DFT results

- PuSr3N4 (Fmm2): HSE06 computed minimum vertical gap between the valence and conduction bands 1.48 eV
- C4H4FN3O (P21/c): r2SCAN+rVV10 computed minimum vertical gap between the valence and conduction bands 3.60 eV
- RbLaMgS3 (Cmcm): HSE06 computed minimum vertical gap between the valence and conduction bands 3.98 eV, computed fundamental gap including spin–orbit effects 3.85 eV
- HfTiO4 (P21212): GW (G0W0@r2SCAN) computed minimum vertical gap between the valence and conduction bands 4.53 eV, renormalisation factor Z at the valence-band maximum 0.74, quasiparticle renormalization factor Z at the CBM 0.73, computed fundamental gap including spin–orbit effects 4.53 eV, computed direct gap E_g,dir with spin-orbit coupling included 4.53 eV [lab value: HfTiO4 (orthorhombic, Pbcn): optical gap 3.42 eV (film, as deposited, indirect allowed transition, XPS Hf:Ti 0.48:0.52, optical absorption)]
- Ca3K2F8 (C2/m): r²SCAN computed minimum vertical gap between the valence and conduction bands 7.28 eV
- Ga2Rb2P2S9 (Pmn21): HSE06 computed minimum vertical gap between the valence and conduction bands 3.66 eV, computed fundamental gap including spin–orbit effects 3.66 eV
- Tm2(CO3)3 (I213): HSE06 (remark: 4f levels left out) computed minimum vertical gap between the valence and conduction bands 7.96 eV
- MnSrKCl5 (C2/c): HSE06 computed minimum vertical gap between the valence and conduction bands 5.60 eV
- NaNi2(SeO4)2(OH)·H2O (Cm): r2SCAN+U computed minimum vertical gap between the valence and conduction bands 3.48 eV
- Sn3FeAg2Se8 (R-3m): HSE06 computed minimum vertical gap between the valence and conduction bands 0.32 eV
- InYLa2O6 (P21/c): r²SCAN computed minimum vertical gap between the valence and conduction bands 4.96 eV
- Pb2SeS (R-3m): HSE06 computed minimum vertical gap between the valence and conduction bands 0.76 eV, computed fundamental gap including spin–orbit effects 0.22 eV, computed direct gap E_g,dir with spin-orbit coupling included 0.22 eV [lab value: PbS0.5Se0.5 (alloy, Fm-3m): band gap 0.33 eV (300 K)]
- Gd3NbO7 (Cmcm): HSE06 computed minimum vertical gap between the valence and conduction bands 4.55 eV
- C11H13BrO2Se (Cc): HSE06 computed minimum vertical gap between the valence and conduction bands 3.84 eV, computed fundamental gap including spin–orbit effects 3.78 eV
- TbOCl (P4/nmm): HSE06 (remark: 4f levels left out) computed minimum vertical gap between the valence and conduction bands 6.42 eV
- ZnH2P2O7 (C2/c): HSE06 computed minimum vertical gap between the valence and conduction bands 7.31 eV, computed fundamental gap including spin–orbit effects 7.29 eV